First-principles data

- GaPO₄ [I-4, tetragonal], uniaxial strain ε = +2.4% along [110]: LDA mean atomic volume 13.5 Å3/atom; vs measured: unstrained GaPO4 (P3121): volume 12.60 Å³/atom (173 K, diffraction)
- Sc3InAlN5 [Imm2], -1.5% biaxial strain in the (001) plane: PET-OMat-S (machine-learned potential) energy relative to the unstrained structure 6.905 meV atom⁻¹, mean in-plane stress (negative in compression) -6.736 GPa
- wurtzite GaSb [P63mc]: r²SCAN elastic stiffness constant C33 123.6 GPa, elastic stiffness constant C44 27.88 GPa, Poisson's ratio νH in the Hill approximation 0.244, empirically predicted hardness HV 5.028 GPa, longitudinal sound speed in the polycrystalline material 4.222 km s⁻¹, polycrystalline shear wave velocity 2.457 km s⁻¹; vs measured: GaSb (F-43m): Knoop hardness 448 kgf/mm² (single crystal), longitudinal speed of sound 4.26 km/s (298 K), transverse speed of sound 2.52 km/s; GaSb (zincblende, F-43m): Poisson's ratio 0.31
- InCu [R-3m, rhombohedral]: rSCAN calculated band-gap energy 0.00 eV
- SnTiCa₂O₆ [P4/mmm, tetragonal]: r²SCANh calculated band-gap energy 3.14 eV
- CuFeSe2 [P3m1], +1.5% biaxial strain in the (0001) plane, other dimensions held: LDA net magnetization 0.94 Bohr magnetons per atom
- MgSiAs₂O₈ [Amm2, orthorhombic], uniaxial strain ε = -2% along [010]: r²SCAN maximum first-shell bond length around silicon 1.883 angstrom, mean transverse normal strain 0.492 %
- TiZrBa₂O₆ [P4/mmm, tetragonal], -0.8% equibiaxial strain in (110): GGA-PBE out-of-plane strain normal to (110) 0.528 %
- Sn₃N₄ [I-43d, cubic]: PET-OMAD-S+D3(BJ) (machine-learned potential) lowest zone-center optical phonon frequency (negative if imaginary) 68.82 1/cm
- InScN₂ [C2/m, monoclinic], -0.75% equibiaxial strain in (001): GGA-PBEsol (remark: without LO-TO splitting) top zone-centre optical mode 591 1/cm
- TlO₄Cl [F-43m, cubic], +0.75% equibiaxial strain in (110): revPBE calculated band-gap energy 4.69 eV
- Sr2Mn2Zn5F18 [P-1]: PBE+U lattice parameter a 6.970 angstrom, lattice parameter b 7.453 angstrom, c 7.728 angstrom